Computed values

compound, space group, case, method, remark, result, measured
CoNiGeSi, Pmn21, -, DFT (PBE), doubtful: it includes the strain energy of another functional's geometry, formation enthalpy -0.38 eV atom⁻¹, -
hexagonal BN, P6̄m2, "ultrathin sheet, number of layers: 2", DFT (LDA), -, cleavage energy Ecl 0.16 J/m², -
cubic Fe (001), Fm3̄m, d_slab = 5.1 Å, DFT (PBE), doubtful, mean density of states in a window of roughly ±0.2 eV centred on EF 2.813 states/eV per atom, -
cubic NbC (110), F4̄3m, d_slab = 5.1 Å, DFT (r2SCAN), doubtful: it includes the strain energy of another functional's geometry, surface formation energy 2.14 J/m², NbC (Fm-3m): mean surface energy 2.35 J/m²
BiSb₃Se₂Te₄, -, ultrathin sheet, hybrid DFT (HSE06), -, calculated Eg 1.04 eV, -
hexagonal diamond Sn (0001), -, 3.9-Å-thick slab passivated with hydrogen, PET-OMAD-S (machine-learned potential), -, surface energy referenced to the bulk and molecular H₂ 0.389 J/m², -
tetragonal SrLaCuO₄, I4mm, "point defect N_O (next to 1 Cu and 1 La), N doping level: 5%", DFT (PBEsol), -, mean density of states in a window of roughly ±0.4 eV centred on EF 0.298 states/eV per atom, -
orthorhombic Ag₂O₃, Fdd2, -, DFT (PBEsol), -, lattice parameter a 10.44 Å; b 12.82 Å; lattice parameter c 3.684 Å; mass per unit volume 7.105 g cm⁻³; average nearest-neighbor distance ⟨dNN⟩ 1.978 Å; shortest nearest-neighbor distance 1.956 Å, "a = 10.49, b = 12.869, c = 3.664 Å (diffraction, on the paper's own axes), density 7.084 g/cm³"
MgTa2O6, P42/mnm, "(001) surface, 18.4 Å film", DFT (PBEsol), -, CBM depth below vacuum 4.81 eV, -
HfSSe, P3m1, "sheet, 1 layer", DFT (LDA), -, cleavage energy Ecl 0.21 J/m², -
B2 MgPd (110), -, d_slab = 9.0 Å, DFT (PBEsol), -, mean density of states in a window of roughly ±0.2 eV centred on EF 0.400 states/eV per atom, -
monoclinic Mo₄SSe₇, Cm, "ultrathin sheet, number of layers: 2", rev-vdW-DF2, -, calculated Eg 1.13 eV, -
Y3C2Br, P-3m1, -, PET-OMat-S (machine-learned potential), -, average volume per atom 19.8 Å3/atom, -
rhombohedral SnGe, R3̄m, "point defect P_Ge, P doping level: 12.5%", DFT (PBEsol), -, lattice parameter a 4.323 Å; lattice parameter c 21.21 Å; average distance from the dopant site to its 4 nearest neighbors 2.599 Å; relative change in volume per atom 0.115 %, -
triclinic MnTiSe₃, P1, "point defect v_Ti⁰, 30-atom simulation cell, with respect to the elemental phases", DFT (LDA), doubtful: it includes the strain energy of another functional's geometry, ΔEf 2.84 eV, -
trigonal ZrTiS₂Se₂, P3m1, "point defect v_S⁰ (next to 3 Zr), 24-atom supercell at -3% (0001) epitaxial strain", PBE+D3(BJ), -, average displacement of first-nearest-neighbor atoms away from the defect site 0.024 Å; max. displacement of host atoms 0.042 Å, -
monoclinic Al₂PAs, Cm, -, MACE-MPA-0+D3(BJ) (machine-learned potential), -, bulk modulus B 96 GPa, -
triclinic BaFe₂P₂O₈, P1̄, -, DFT (r2SCAN), -, maximum site-projected spin moment 3.656 μB, "BaFe2P2O8 (R-3): ordered moment 5 μB (for Fe, powder neutron diffraction)"
β-FeB (001), -, d_slab = 8.0 Å, PW91, -, mean density of states in a window of roughly ±0.2 eV centred on EF 0.693 states/eV per atom; spin polarisation near the Fermi level -39.23 %; maximum site-projected spin moment 1.910 μB, -
Mg4P2Se, P4/mmm, "Ag substituting for Mg (next to 2 P and 2 Se), 1 in 16", PET-MAD-S 1.6 (machine-learned potential), -, ΔE_sub 1.36 eV, -
rhombohedral ScAlO₃, R3c, "point defect v_Al⁰, 40-atom simulation cell, with respect to the elemental phases", MACE-MPA-0 (machine-learned potential), -, ΔEf 11.54 eV, -
C49 ZrSi₂, -, "point defect v_Si⁰ (next to 2 Si and 6 Zr), 30-atom supercell, Si-rich conditions", DFT (PBEsol), -, ΔEf 1.44 eV, -
trigonal GaY₂N₃, P3m1, "point defect C_N (next to 4 Y), substituted fraction x = 1/12", DFT (PBEsol), -, lattice parameter a 3.539 Å; lattice parameter c 8.765 Å; average distance from the dopant site to its 4 nearest neighbors 2.304 Å; relative change in volume per atom 0.806 %, -
monoclinic PbSi₃O₈, C2, "point defect v_O⁰ (site 4 of 4), supercell of 24 atoms", DFT (PBEsol), -, max. displacement of host atoms 0.560 Å, -